DFT results

When SnPdTe4 [C2/m, No. 12] is calculated with r2SCAN+D3(BJ), the energy of formation is -0.2 eV per atom.

When InTi2B2 [Cmmm, No. 65] is calculated with r2SCAN-L, the density of states within about 0.2 eV of the Fermi level is 0.401 states/eV per atom.

We ran r2SCAN on SnCo3CaGe [P-6m2, No. 187] (on the lattice of CaRh3SnGe) (remark: doubtful) and found that its spin polarisation near the Fermi level is -18.28 %.

When Mg5S4Te [I-4m2] is calculated with HISS, the mean electron mass is 0.31 electron masses.

When YSrNO [P4/mmm, No. 123] is calculated with HSE06, the theoretical smallest direct gap is 1.646 eV.

We ran GW (G₀W₀@r2SCAN) on ZnMgTe2 [Pmc21, No. 26] and found that its theoretical band gap is 3.0 eV.

When SrPbF6 [P312] (on the lattice of SrSnF6) is calculated with r2SCAN, the static permittivity is 8.

We ran PET-OMat-S (machine-learned potential) on NbV2Al [I4/mmm] and found that its transverse speed of sound in a polycrystal is 2.776 km/s and its elastic Debye temperature is 374.6 K.

We ran PBEsol+D3(BJ) on RbClF [I4/mmm] and found that its mean electron mass is 1.53 electron masses.

When Ca2Pd3Cu [R-3m] is calculated with PBEsol (remark: without LO-TO splitting), the top optical phonon is 252 cm⁻¹.

In experiments on Ti2N (I41/amd), a = 4.149, c = 8.786 Å (powder neutron diffraction). In experiments on Ti2N (P42/mnm), the density is 4.91 g/cm³ (X-ray density). When δ′-Ti2N [I41/amd] is calculated with r2SCAN, the lattice constant a is 4.129 Å, the lattice constant c is 8.853 Å, the density is 4.830 g/cm³, the mean distance to the nearest neighbour is 2.047 Å, the shortest distance from N to its first shell of neighbours is 2.047 Å and the longest distance from N to its first shell of neighbours is 2.071 Å.

When Zn2NiCo3Sc6 [I4mm, No. 107] is calculated with LDA, the net moment is 0.0 μB per atom.

When Hg2Cd3Se5 [R3m, No. 160] (+0.5% biaxial strain in the (10-10) plane) is calculated with PET-OMat-S (machine-learned potential) (remark: without LO-TO splitting), the top optical phonon is 176 cm⁻¹.

We ran optB86b-vdW on Sn2Cu5In [Amm2, No. 38] (remark: doubtful: it includes the strain energy of another functional's geometry) and found that its energy of formation is 0.1 eV per atom.

When Al2ScN3 [P3m1, No. 156] (at 4 GPa) is calculated with PBEsol, the theoretical band gap is 2.9 eV.

When Re4TiSc [F-43m, No. 216] is calculated with MACE-MPA-0 (machine-learned potential), the highest zone-centre vibration of the computed cell is 264.7 cm⁻¹.